KCuAu2S2 [#11]; PBEsol (remark: without LO-TO splitting); highest zone-center phonon frequency 410 cm-1
rubidium dimolybdate [#40]; r2SCAN+rVV10; net magnetic moment 0.00 μB/atom
LaCuGeTe3 [#63]; r2SCAN+rVV10 (remark: without LO-TO splitting); highest zone-center phonon frequency 159 cm-1
MgCdGeSe4 [#62], gap: G0W0, wavelength: 589, thickness: 500; G₀W₀@r2SCAN; calculated band gap by G0W0 to which the spectrum is moved 2.37 eV
zinc carbodiimide [#119]; HSE06; calculated band gap 4.28 eV; vs observed: ZnCN2 (I-42d): band gap = 4.32 eV (indirect gap)
SrNpN3 [#140], nonmagnetic calculation; r2SCAN; density 8.14 g/cm³; cohesive energy 5.26 eV/atom
KGaAs [#187]; r2SCAN; formation energy -0.32 eV/atom
CsLiCdSe2 [#119]; HSE06; calculated least direct gap 2.67 eV
NH4I phase III; the Bethe-Salpeter equation for an X-ray absorption spectrum (on r2SCAN's bands); cross-section at the first peak of the N K edge by the Bethe-Salpeter equation 11.4 Mb
Pt3In2S2 [R-3m]; r2SCAN; density 10.77 g/cm³; energy above competing phases 129 meV/atom; cohesive energy 4.45 eV/atom; states at Fermi level 0.31 per eV per atom
Ac2Zr3O9 [#51]; r2SCAN (remark: without LO-TO splitting); highest zone-center phonon frequency 803 cm-1
CdZnGe2O6 [#148]; r2SCAN; net magnetic moment 0.00 μB/atom
rubidium metaborate [#167]; r2SCAN+rVV10; calculated least direct gap 4.58 eV
HIO [Pnma]; r2SCAN+rVV10; density 3.77 g/cm³; energy above competing phases 109 meV/atom; cohesive energy 2.71 eV/atom
MgTaN2 [#194]; r2SCAN (remark: the magnetic order is undecided); largest atomic moment 0.25 μB; magnetisation 0.20 T; size of the spin polarisation at Fermi level 61 %; lead of parallel spins over the best other order 0.0 meV per magnetic atom
NaZr2Te6 [#25]; r2SCAN+rVV10; volume 30.4 Å³/atom
Ba2OS [#166]; r2SCAN+rVV10; net magnetic moment 0.00 μB/atom
scandium sesquiselenide [#148]; HSE06; calculated least direct gap 2.08 eV; vs observed: Sc2Se3 (Fddd): band gap = 2.13 eV
CaBrCl [P4/nmm]; r2SCAN; net magnetic moment 0.00 μB/atom
rhombohedral Ba2BiTaO6; a calculation of effective masses (r2SCAN on HSE06's structure, without spin-orbit coupling); distance from the holes' edge to the other spin's 0.00 eV
potassium metatitanate [#36]; r2SCAN; calculated band gap 4.37 eV
CsNaPdSb2 [Cmcm]; r2SCAN+rVV10; volume 31.4 Å³/atom
yttrium monoantimonide [#194]; r2SCAN; density 5.75 g/cm³; states at Fermi level 0.098 per eV per atom; vs observed: YSb (cubic, Fm-3m): density = 5.97 g/cm³
ScTi3Be2Si4 [#8]; a learned potential, on a structure that the potential relaxed and DFT didn't; volume by a learned potential, on a structure that it relaxed and DFT didn't 13.86 Å³ per atom; formation energy by a learned potential, on a structure that it relaxed and DFT didn't -0.572 eV per atom; energy above rivals by a learned potential, on a structure that it relaxed and DFT didn't 51 meV per atom